Calculated properties

InAl₃PSb₃ in R3m, fixed GaAl₃PSb₃ cell by HSE06 => calculated energy band gap 1.14 eV
InGa3Te2S2 in P3m1, at 1.5 GPa by r2SCAN => calculated energy band gap 0.31 eV
HfZrTi₂N₄ in Pmmm by BLYP => calculated energy band gap 0.00 eV
Sr₂YLuAg₂Se₆ in Cm by r²SCAN+SOC => calculated energy band gap 1.08 eV
EuAgTeF in P4/nmm by HSE06 => calculated energy band gap 1.90 eV
Hf₃NbRu₂Zn₂ in I4mm by HSE06 => calculated energy band gap 0.00 eV
SnTiO₃ in P2₁/m by HSE06 => calculated energy band gap 3.16 eV; vs experiment: SnTiO3 (R-3): band gap = 1.82 eV (powder, diffuse reflectance)
Ag₂PbGeS₂Se₂ in C2 by HSE06 => calculated energy band gap 2.09 eV
Li₂AgAl in F-43m by HSE06 => calculated energy band gap 0.00 eV
RbMg₃ZnPAs₂ in Pmm2, fixed CsMg₃ZnPAs₂ cell by LDA => calculated energy band gap 0.99 eV
ZrZnAl₂ in P4/mmm, at 1.5 GPa by MS-PBEl => calculated energy band gap 0.00 eV
YSc₅WO₁₂ in P1, -1% (001) biaxial strain by HSE06 => calculated energy band gap 4.73 eV
Sn₅SSe₂Te₂ in R3m by r²SCAN+SOC (remark: doubtful: the gap is so narrow that the bands may be crossed or inverted) => calculated energy band gap 0.09 eV
Al2Te3 in Cc, at 2 GPa by PBEsol+D3 => calculated energy band gap 1.31 eV; vs experiment: Al2Te3 (phase not stated) at ambient pressure: band gap = 2.5 eV
PdPt2Sb2 in R-3m, +2% uniaxial strain along [1-100] by HSE06 => calculated energy band gap 0.00 eV
MgTiN₂ in R-3m by optB88-vdW => calculated energy band gap 0.40 eV
AgKH₂ in R3m by LDA => calculated energy band gap 0.34 eV
La₄CdNiO₄ in Cmmm by r²SCAN+rVV10 => calculated energy band gap 0.00 eV
orthorhombic TiPd martensite by PBEsol+DMFT => calculated energy band gap 0.00 eV
Mg₂CdZn₂Se₅ in I-4m2 by OFR2 => calculated energy band gap 1.67 eV
WGe₂ in I4/mmm, +0.75% axial strain in the [100] direction by optB88-vdW => calculated energy band gap 0.00 eV
CdZn4Se4Te in R3m, -0.8% biaxial strain in the (11-20) plane by M08-HX => calculated energy band gap 3.20 eV
HfNbSi₂C₄ in P3m1 by HSE06 => calculated energy band gap 0.00 eV
Ga6PAs4Sb in P3m1 by LDA+SOC => calculated energy band gap 0.00 eV